- cubic MgGa3 intermetallic (No. 221), Pb_Ga, 1 of 24 replaced: PBEsol (remark: doubtful) substitutional energy 0.51 eV
- monoclinic Pt1 S1 Se3 Zr1 (No. 6), S_Pt[0], supercell of 24 atoms: GW (G0W0@HSE06) calculated max. energy gap near EF 1.218 eV, calculated highest occupied to lowest unoccupied eigenvalue gap 1.218 eV
- HfRhAs, (10-10) film, about 11 Å thick (on the ordered crystal's own axes), with Zr for the outermost Hf: PBEsol+DMFT largest lasting magnetic moment of any d shell in the paramagnetic regime 0.088 Bohr magnetons, max. instantaneous d moment 1.219 Bohr magnetons, quasiparticle mass enhancement factor m*/mb 1.059
- monoclinic As3 Ga5 In2 P4 (No. 8), V_In[0] (site 1 of 2), 28-atom host supercell, chemical potentials taken from the elemental phases: r²SCAN+D4 E_form 4.04 eV
- orthorhombic Cd2 Mg1 S1 Se2 (No. 36), (100)-oriented surface, 12.6 Å thick layer: HSE06 surface energy per unit area 0.31 J m⁻²
- monoclinic Cd4 S3 Se2 Zn1 (No. 5): PBEsol atomic volume 24.9 Å³ per atom
- rhombohedral YHfN2 (yttrium hafnium nitride) (No. 166), (11-20)-oriented surface, 9.8 Å thick layer: optB88-vdW E_vac − EF 2.98 eV
- tetragonal Pt8Ag intermetallic (No. 139), (100)-oriented surface, 5.0 Å thick layer: r²SCAN surface energy per unit area 2.21 J m⁻²
- cubic TiTaMoCo intermetallic (No. 216), (110)-oriented surface, 4.3 Å thick layer: r²SCAN E_vac − EF 4.28 eV
- perovskite ScVO3: r²SCAN lattice parameter a 5.459 Å, cell parameter along the b axis 7.400 Å, c-axis lattice parameter 5.041 Å [experimental value: a = 5.401, b = 7.501, c = 5.071 Å (295 K, on the paper's own axes)]
- B2 RhGa (No. 221), (110)-oriented surface, 6.4 Å thick layer: PBEsol DOS near EF (about ±0.2 eV) 0.520 states/eV per atom
- trigonal S1 Se2 Te1 W2 (No. 156): GW (G0W0@r²SCAN) calculated max. energy gap near EF 0.981 eV, calculated highest occupied to lowest unoccupied eigenvalue gap 0.981 eV
- orthorhombic Ta2WVS8 (tantalum tungsten vanadium sulfide) (No. 25): r²SCAN+D3(BJ) (remark: doubtful) spin polarization P close to the Fermi level -22.49 %
- tetragonal YRh2GaSi (yttrium rhodium gallium silicide) (No. 129), (100)-oriented surface, 8.1 Å thick layer: PET-OMat-S (machine-learned potential) surface energy per unit area 1.40 J m⁻²
- CaY2Pd (P4/mmm), neutral Ca vacancy, 32-atom cell, from the pure elements: PET-MAD-S 1.6 (machine-learned potential) E_form 0.94 eV
- hexagonal CaAgBi intermetallic (No. 186), (10-10)-oriented surface, 8.3 Å thick layer: BEEF-vdW E_vac − EF 4.34 eV
- tetragonal Co2Pt intermetallic (No. 141), (001)-oriented surface, 5.5 Å thick layer: r²SCAN (remark: doubtful) net spin moment 1.50 Bohr magnetons per atom
- IrCuO4 (I41md): LDA DOS near EF (about ±0.4 eV) 0.595 states/eV per atom
- monoclinic TaNbO5 (tantalum niobium oxide) (No. 8): HSE06 calculated E_gap 4.39 eV
- tetragonal Ag2 Au1 Se4 Si1 (No. 121), Al_Si, 1 of 4 replaced: r²SCAN+SOC (remark: doubtful: it includes the strain energy of another functional's geometry) substitutional energy -0.74 eV
- tetragonal LaIr2Ge2 (lanthanum iridium germanide) (No. 129), (100)-oriented surface, 8.5 Å thick layer: LDA DOS near EF (about ±0.2 eV) 0.522 states/eV per atom
- orthorhombic Hg2 S6 Se1 Te1 Zn6 (No. 44): PET-OMAD-S (machine-learned potential) bulk modulus B 65 GPa
- cubic Pd3S4 (palladium sulfide) (No. 227), S_Pd[0] (6-fold site), sulfur-rich, 56 atoms/cell: HSE06 (remark: doubtful: it includes the strain energy of another functional's geometry) E_form 2.32 eV
- AlB2-type ScZn2, (11-20)-oriented surface, 10.7 Å thick layer: LDA (remark: doubtful: it includes the strain energy of another functional's geometry) surface energy per unit area 1.77 J m⁻²